First-principles data

As2 Au1 Co1 S2 (100) surface (space group P21), 17.6 Å film
functional: DFT-PBEsol
work function: 4.73 eV

Hf1 S2 Se2 Ti1 (space group P2/m)
functional: PBE+D3(BJ)
density of states within about 0.4 eV of the Fermi level: 0.211 states/eV per atom

In4 S1 Se2 Te1 (space group Cm)
functional: PET-OMAD-S+D3(BJ) (machine-learned potential)
shear modulus (Hill average): 16.56 GPa
Young's modulus (Hill average): 42.44 GPa
Poisson's ratio (Hill average): 0.282

chalcopyrite CuInSe2 (110) surface (space group I-42d), 4.2 Å film
functional: DFT-PBE
surface energy: 0.26 J/m²

In2TeSe (space group P3m1), sheet, 2 layers
functional: HSE06@PBE
ionization potential: 5.50 eV

Cu2 Ge1 O4 (space group Fddd)
functional: DFT-PBEsol
density of states within about 0.4 eV of the Fermi level: 0.508 states/eV per atom

MnCuSb (space group F-43m), Bi substituting for Sb, 1 in 8
functional: DFT-PBEsol
remark: not the ground state
lattice constant a: 5.996 Å
mean distance from the doped site to its 4 nearest neighbours: 2.648 Å
change in volume per atom: 1.168 %

MgHfSi2O7 (space group C2), Al substituting for Si, 1 in 6
functional: MACE-MPA-0 (machine-learned potential)
substitution energy: 0.93 eV

LuLaPt2Bi2 intermetallic (space group R3m), Pb atom occupying a Bi lattice site (PbBi) (4-fold site), 25% Pb
functional: LAK
remark: doubtful
density of states within about 0.4 eV of the Fermi level: 0.282 states/eV per atom

PtCu2 intermetallic (space group I4/mmm), (100) slab, 5.5 Å film
functional: DFT-PBE
work function: 5.13 eV

rhombohedral GaF3, neutral F-site vacancy (VF), 32-atom cell
functional: DFT-PBEsol
mean outward shift of the defect site's first shell of neighbours: 0.034 Å
largest shift of a host atom: 0.077 Å

O4 Si1 Sn1 (100) surface (space group Pmn21), 7.4 Å film
functional: HSE06@PBE
theoretical band gap: 2.24 eV

Ga2TeS, sheet
functional: PBE+D3(BJ)
remark: doubtful
ionization potential: 5.52 eV

Ge1 N4 Si2 (010) surface (space group P21/m), 4.5 Å film
functional: DFT-PBE
remark: doubtful: it includes the strain energy of another functional's geometry
surface energy: 2.50 J/m²

tantalum niobium nitride TaNb5N6 (space group P-62m), (10-10) slab, 8.9 Å film
functional: DFT-PBE
mean distance to the nearest neighbour: 2.162 Å
distance between the film's outermost nuclei: 7.232 Å
shortest distance between two atoms: 2.062 Å

vacancy-ordered double perovskite Rb2SnBr6 (space group Fm-3m)
functional: HSE06@PBE
remark: doubtful
theoretical widest gap near the Fermi level: 2.317 eV

S1 Se1 W1 (space group C2/m)
functional: r²SCAN+D3(BJ)
lattice constant a: 26.20 Å
lattice constant b: 3.232 Å
lattice constant c: 5.585 Å
density: 8.444 g/cm³
mean distance to the nearest neighbour: 2.442 Å
β of the conventional cell: 101.2 °

bcc Fe (space group Im-3m), (001) surface, 7.0 Å film
functional: DFT-PBEsol
work function: 3.99 eV
measured: work function = 4.67 eV ((001) face)

tantalum niobium phosphide TaNbP2 (space group P-6m2)
functional: PET-OMAD-S (machine-learned potential)
volume: 15.5 Å³ per atom

Ti3VAl2C2 (space group P3m1)
functional: DFT-r2SCAN
density of states within about 0.4 eV of the Fermi level: 0.421 states/eV per atom

Ga4 S1 Se2 Te1 (space group P3m1)
functional: PET-OMat-S+D3(BJ) (machine-learned potential)
remark: doubtful: the cell and its end members may not have kept one structure
energy of mixing from Ga4TeSe3 and Ga4TeS3 in the P3m1 structure: 4.970 meV/atom

B1 YP, Zr atom occupying an Y lattice site (ZrY), 12.5% Zr
functional: DFT-PBEsol
density of states within about 0.4 eV of the Fermi level: 0.162 states/eV per atom

AuAg3 intermetallic, (0001)-cut slab, about 9 Å thick
functional: DFT-PBEsol
theoretical band gap: 0.00 eV

Ga1 Ge2 Sb1 Te5 (space group P3m1), Si atom occupying a Sb lattice site (SiSb), 1 in 4
functional: MACE-MPA-0 (machine-learned potential)
remark: doubtful: it includes the strain energy of another functional's geometry
substitution energy: 0.65 eV

yttrium scandium aluminum nitride YScAlN3 (space group C2/m), (100) slab, 9.6 Å film
functional: DFT (LDA)
electron affinity: 2.66 eV

As2 C1 Ca2 Y2 (space group P-6m2)
functional: DFT-PBEsol
elastic constant C44: 29.33 GPa

cobalt zinc oxide CoZn4O5 (space group Immm)
functional: DFT-PBE
theoretical band gap: 0.00 eV
measured: Zn0.8Co0.2O (alloy, wurtzite, P63mc): band gap = 3.17 eV (nanostructure, UV-Vis absorption)

cadmium zinc oxide CdZn5O6 (space group P3m1), neutral Zn-site vacancy (VZn) (site 3 of 5), 48-atom cell
functional: vdW-DF-C09
remark: doubtful: the moment doesn't fit the electron count, so bands are partly filled on this k-mesh
net spin moment of the cell: 1.729 μB
largest spin moment on one atom: 0.342 μB

Ba1 O6 Sb1 Sr1 V1 (space group Pm)
functional: LDA+U
net magnetic moment: 0.08 μB per atom

MgZnO2 (space group P-6m2), (11-20) surface, 3.5 Å film
functional: HSE06@PBE
theoretical band gap: 3.10 eV
measured: Mg0.5Zn0.5O (alloy): band gap = 4.5 eV (film, metastable solid solution)

Y2C2IBr, Cl substituting for Br in a sheet, 1 in 4
functional: DFT-PBE
substitution energy: -0.38 eV

Na2InAl intermetallic (space group I-4m2)
functional: DFT-PBEsol
volume: 22.4 Å³ per atom